{"formula": "Sc₂Ni₂Te₅", "sg": "R-3m", "xc": "r²SCAN+rVV10", "maximum atomic magnetic moment μ_max [μB]": 0.20, "μ_0M_s [T]": 0.01, "absolute DOS spin polarization at EF [%]": 4}
{"formula": "InCuAsO₅", "sg": "P4₂/m", "xc": "r²SCAN+rVV10", "maximum atomic magnetic moment μ_max [μB]": 0.63, "μ_0M_s [T]": 0.00, "magnetic energy difference ΔE = E_other − EFM (lowest-energy other order) [meV per magnetic atom]": -27}
{"formula": "InFeBiTe₄", "sg": "P3m1", "xc": "r²SCAN+rVV10", "maximum atomic magnetic moment μ_max [μB]": 3.38, "μ_0M_s [T]": 0.00, "magnetic energy difference ΔE = E_other − EFM (lowest-energy other order) [meV per magnetic atom]": -31}
{"formula": "YbSiBr6", "sg": "P-3", "xc": "r²SCAN+rVV10", "remark": "the magnetic order is undecided", "maximum atomic magnetic moment μ_max [μB]": 0.44, "μ_0M_s [T]": 0.02, "absolute DOS spin polarization at EF [%]": 100, "magnetic energy difference ΔE = E_other − EFM (lowest-energy other order) [meV per magnetic atom]": 1}
{"formula": "CuNi2PtO5", "sg": "Cmmm", "xc": "r²SCAN+U", "remark": "the magnetic order is undecided", "maximum atomic magnetic moment μ_max [μB]": 1.66, "μ_0M_s [T]": 0.01, "absolute DOS spin polarization at EF [%]": 38, "magnetic energy difference ΔE = E_other − EFM (lowest-energy other order) [meV per magnetic atom]": -54}
{"formula": "Li5Cu3Mn4O12", "sg": "C2/m", "xc": "r²SCAN+U", "maximum atomic magnetic moment μ_max [μB]": 2.66, "μ_0M_s [T]": 0.00, "magnetic energy difference ΔE = E_other − EFM (lowest-energy other order) [meV per magnetic atom]": -1}
{"formula": "FeSi2", "sg": "P4/mmm", "xc": "r2SCAN", "remark": "the magnetic order is undecided", "maximum atomic magnetic moment μ_max [μB]": 0.18, "μ_0M_s [T]": 0.05, "absolute DOS spin polarization at EF [%]": 73, "magnetic energy difference ΔE = E_other − EFM (lowest-energy other order) [meV per magnetic atom]": 0.0}
{"formula": "RuAu₂O₅", "sg": "P2₁/c", "xc": "r2SCAN", "maximum atomic magnetic moment μ_max [μB]": 0.78, "μ_0M_s [T]": 0.00, "absolute DOS spin polarization at EF [%]": 0.00, "magnetic energy difference ΔE = E_other − EFM (lowest-energy other order) [meV per magnetic atom]": -44}
{"formula": "VCr₂O₅", "sg": "P2/c", "xc": "r²SCAN+U", "maximum atomic magnetic moment μ_max [μB]": 2.40, "μ_0M_s [T]": 0.00, "magnetic energy difference ΔE = E_other − EFM (lowest-energy other order) [meV per magnetic atom]": -4}
{"formula": "Co₁₇Cu₇O₃₂", "sg": "P-4m2", "xc": "r²SCAN+U", "maximum atomic magnetic moment μ_max [μB]": 2.47, "μ_0M_s [T]": 0.00, "magnetic energy difference ΔE = E_other − EFM (lowest-energy other order) [meV per magnetic atom]": -6}
{"formula": "CrFeTe₅", "sg": "Cmcm", "xc": "r²SCAN+rVV10", "remark": "the magnetic order is undecided", "maximum atomic magnetic moment μ_max [μB]": 3.23, "μ_0M_s [T]": 0.00, "absolute DOS spin polarization at EF [%]": 0.00, "magnetic energy difference ΔE = E_other − EFM (lowest-energy other order) [meV per magnetic atom]": -4}
{"formula": "AlFeB", "sg": "Cmcm", "xc": "r2SCAN", "maximum atomic magnetic moment μ_max [μB]": 1.54, "μ_0M_s [T]": 0.57, "absolute DOS spin polarization at EF [%]": 20, "magnetic energy difference ΔE = E_other − EFM (lowest-energy other order) [meV per magnetic atom]": 33}
{"formula": "TiCrF₈", "sg": "P2₁/c", "xc": "r²SCAN+U+rVV10", "remark": "the magnetic order is undecided", "maximum atomic magnetic moment μ_max [μB]": 1.55, "μ_0M_s [T]": 0.19, "magnetic energy difference ΔE = E_other − EFM (lowest-energy other order) [meV per magnetic atom]": 0.0}
{"formula": "CrIn₂O₃", "sg": "Pm", "xc": "r²SCAN+U", "maximum atomic magnetic moment μ_max [μB]": 2.46, "μ_0M_s [T]": 0.00, "absolute DOS spin polarization at EF [%]": 0.00, "magnetic energy difference ΔE = E_other − EFM (lowest-energy other order) [meV per magnetic atom]": -17.5}
{"formula": "IrBa₃O₅", "sg": "C2/m", "xc": "r2SCAN", "maximum atomic magnetic moment μ_max [μB]": 0.45, "μ_0M_s [T]": 0.00, "magnetic energy difference ΔE = E_other − EFM (lowest-energy other order) [meV per magnetic atom]": -14}
{"formula": "MoFeBi₂O₇", "sg": "P4₁", "xc": "r²SCAN+rVV10", "remark": "the magnetic order is undecided", "maximum atomic magnetic moment μ_max [μB]": 3.85, "μ_0M_s [T]": 0.32}
{"formula": "La4AsO2", "sg": "C2/m", "xc": "r²SCAN+rVV10", "remark": "the magnetic order is undecided", "maximum atomic magnetic moment μ_max [μB]": 0.03, "μ_0M_s [T]": 0.04, "absolute DOS spin polarization at EF [%]": 30}
{"formula": "CuAsF₅", "sg": "Cc", "xc": "r²SCAN+rVV10", "maximum atomic magnetic moment μ_max [μB]": 0.72, "μ_0M_s [T]": 0.00, "magnetic energy difference ΔE = E_other − EFM (lowest-energy other order) [meV per magnetic atom]": -93}
{"formula": "Co₃TcV₂Si₂", "sg": "Pn-3m", "xc": "r2SCAN", "maximum atomic magnetic moment μ_max [μB]": 1.13, "μ_0M_s [T]": 0.50, "absolute DOS spin polarization at EF [%]": 99, "magnetic energy difference ΔE = E_other − EFM (lowest-energy other order) [meV per magnetic atom]": 55}
{"formula": "CoFe₂Ge", "sg": "F-43m", "xc": "r2SCAN", "maximum atomic magnetic moment μ_max [μB]": 2.84, "μ_0M_s [T]": 1.49, "absolute DOS spin polarization at EF [%]": 40, "magnetic energy difference ΔE = E_other − EFM (lowest-energy other order) [meV per magnetic atom]": 100, "experiment": "saturation moment per atom 1.35 μB (polycrystal, 5 K, SQUID magnetometry at 5 T)"}
{"formula": "1T-MnTe2", "sg": "P-3m1", "xc": "HSE06+D3", "maximum atomic magnetic moment μ_max [μB]": 3.98, "μ_0M_s [T]": 0.51, "magnetic energy difference ΔE = E_other − EFM (lowest-energy other order) [meV per magnetic atom]": 87, "experiment": "MnTe2 (pyrite, Pa-3): ordered moment 5 μB (for Mn)"}
{"formula": "BiCu3O4", "sg": "Pbcm", "xc": "r²SCAN+rVV10", "maximum atomic magnetic moment μ_max [μB]": 0.55, "μ_0M_s [T]": 0.00, "magnetic energy difference ΔE = E_other − EFM (lowest-energy other order) [meV per magnetic atom]": -62}
{"formula": "TcCCl₇", "sg": "C2/m", "xc": "r²SCAN+rVV10", "maximum atomic magnetic moment μ_max [μB]": 1.86, "μ_0M_s [T]": 0.00, "magnetic energy difference ΔE = E_other − EFM (lowest-energy other order) [meV per magnetic atom]": -6}
{"formula": "Y₃Gd₂CaKO₅Cl₆", "sg": "Cm", "xc": "HSE06", "maximum atomic magnetic moment μ_max [μB]": 6.90, "μ_0M_s [T]": 0.00, "magnetic energy difference ΔE = E_other − EFM (lowest-energy other order) [meV per magnetic atom]": -25}